When Al1 Hf1 N4 Zr2 (Pmm2, no. 25) is calculated with DFT (PBEsol), the mean atomic volume is 11.0 A^3/atom.
We ran EAM (force field) on TiTaW2Mo4 (P4/mmm) (+2.25% biaxial strain in the (001) plane) and found that its mean atomic volume is 16.6 A^3/atom.
When half-Heusler TiNiSi (-1.2% (110) biaxial strain) is calculated with DFT (PBE), the mean atomic volume is 14.2 A^3/atom. Measurements on unstrained TiNiSi (Pnma) find a volume of 13.19 Å³/atom (diffraction).
We ran DFT-LDA on ordered NiGe0.5Si0.5 (P4/mmm, no. 123) (remark: doubtful: it relaxed to a cell whose proportions differ from the given one's by over 8%) and found that its mean atomic volume is 11.7 A^3/atom.
When AuCuSn2 (P-3m1) is calculated with optB88-vdW, the wavenumber of the lowest-lying optical phonon at the Brillouin zone centre (negative if imaginary) is 79.65 1/cm.
We ran DFT (PBE) on Al2 N1 P1 (P-4m2, no. 115) (+2.4% (110) biaxial strain) (remark: doubtful) and found that its density of states N(E) averaged over approximately EF ± 0.2 eV is 0.090 states/eV per atom.
We ran PBE+D3(BJ) on ordered In0.75Ga0.25Se0.75S0.25 (P3m1, no. 156) (pressure: 8 GPa) and found that its dilatation ΔV/V is -15.16 %.
When Ga1 O3 Sc1 (Cm, no. 8) is calculated with r2SCAN meta-GGA (remark: doubtful), the hole eff. mass (directional harmonic avg.) is 1.949 mₑ.
We ran PET-OMat-S (machine-learned potential) on Co2PtNi (Cmmm) (-1.5% uniaxial strain along [001]) and found that its mean atomic volume is 12.2 A^3/atom.
When cuprite (red copper oxide) is calculated with HSE06 hybrid DFT, the computed min. direct gap is 1.780 eV. As measured, it has a band gap of 2.2 eV (0 K).
We ran DFT (PBEsol) on anti-CdI2-type tungsten hemicarbide (-1.6% (0001) biaxial strain) and found that its computed VBM–CBM gap is 0.00 eV. When unstrained W2C (hexagonal) is measured, the band gap is 0 eV (a metal, no gap).
When Al8 Cu3 Ir1 (C222, no. 21) (under biaxial strain of +3% in the (010) plane, other dimensions fixed) is calculated with r2SCAN meta-GGA (remark: doubtful), the E_strain is 21.93 meV/atom.
We ran DFT (PBE) on Co1 Ga8 Rh2 Y3 (Immm, no. 71) and found that its largest local spin magnetic moment μ_spin is 0.570 Bohr magnetons.
When hcp elemental tin (P63/mmc, no. 194) is calculated with GFN1-xTB (tight binding), the energy relative to the Pm-3m phase is -713.1 meV/atom.
We ran DFT (PBE) on HfMoN2 (P-6m2) (on the lattice of HfZrN2) and found that its computed VBM–CBM gap is 0.00 eV.
When Cs2Cd3N2Se (P6/mmm) is calculated with r2SCAN meta-GGA (remark: doubtful: the gap is so narrow that the bands may be crossed or inverted), the computed min. direct gap is 0.069 eV.